At the SCAN level, rock-salt CaSe (Fm-3m) (+1.5% uniaxial strain along [110]) shows a mean atomic volume of 26.2 Å³/atom.

According to revPBE+D3(BJ), chalcopyrite SnZnP2 has a mean atomic volume of 22.1 Å³/atom.

According to MACE-MPA-0 (machine-learned potential), NaBiZrTiO6 (Cm) has a mean atomic volume of 17.0 Å³/atom.

At the PET-OMAD-S (machine-learned potential) level, BaSrTi2O6 (R3m) (+1.5% biaxial strain in the (0001) plane) shows a mean atomic volume of 12.6 Å³/atom.

According to RPBE+U, CdMgSSe (P3m1) has a mean atomic volume of 27.3 Å³/atom.

According to PET-OMAD-S (machine-learned potential), cubic ZnS has a mean atomic volume of 19.2 Å³/atom. When it is measured, the volume is 19.09 Å³/atom (diffraction).

At the PBEsol level, In4GaP5 (Imm2) shows a mean atomic volume of 24.3 Å³/atom.

At the PBEsol level, Zr3N2O3 (Cmcm) (+0.5% [001] uniaxial strain) shows a mean atomic volume of 14.1 Å³/atom.

According to PET-OMat-S (machine-learned potential), Zr2Fe (I4/mcm) (+0.5% uniaxial strain along [100]) has a mean atomic volume of 18.7 Å³/atom. Experimentally, unstrained Zr2Fe (I4/mcm) has a volume of 19.01 Å³/atom (diffraction).

At the PET-OMAD-S (machine-learned potential) level, InGa2AlAs4 (indium gallium aluminum arsenide) (R3m) shows a mean atomic volume of 24.1 Å³/atom.

According to PBE+D3(BJ), Sn3ZnO4 (tin zinc oxide) (P4mm) has a mean atomic volume of 17.2 Å³/atom.

According to MS2, half-Heusler SnPdZr has a mean atomic volume of 21.1 Å³/atom. As measured, it has a volume of 21.05 Å³/atom (diffraction).

At the EAM (force field) level, Fe5Co3 (Im-3m) shows a mean atomic volume of 11.5 Å³/atom.

According to LDA, MgPtAs2 (magnesium platinum arsenide) (R3m) has a mean atomic volume of 23.2 Å³/atom.

According to MACE-MPA-0 (machine-learned potential), MoWGe2Si2 (P4/mmm) has a mean atomic volume of 14.5 Å³/atom.

According to PET-OMat-S (machine-learned potential), cryolite-type ScNa3F6 (under biaxial strain of -2% in the (001) plane) has a mean atomic volume of 13.4 Å³/atom. Experimentally, unstrained ScNa3F6 (P21/c) has a volume of 13.20 Å³/atom (diffraction).

At the PBEsol level, GeBi2SeTe3 (Imm2) shows a mean atomic volume of 31.7 Å³/atom.

According to r2SCAN, W4Mo3N7 (tungsten molybdenum nitride) (P3m1) has a mean atomic volume of 10.2 Å³/atom.

At the PW91 level, Cd4TeSe2S (P-42m) shows a mean atomic volume of 30.6 Å³/atom.

At the PBE level, HfGe3O8 (Cmmm) shows a mean atomic volume of 10.8 Å³/atom.

At the SevenNet-0 (machine-learned potential) level, SiSn2GeO8 (Cmm2) shows a mean atomic volume of 10.7 Å³/atom.

At the PBEsol level, Na3BiO4 (Cmmm) shows a mean atomic volume of 13.1 Å³/atom. Measurements on Na3BiO4 (P2/c) find a volume of 13.08 Å³/atom (diffraction).

At the PBE level, B19 PdTi shows a mean atomic volume of 15.7 Å³/atom. As measured, PdTi (Pm-3m) has a volume of 16.08 Å³/atom (diffraction).

According to PET-MAD-S 1.6 (machine-learned potential), In3AlAs4 (R3m) (-1.6% biaxial strain in the (0001) plane) has a mean atomic volume of 26.4 Å³/atom.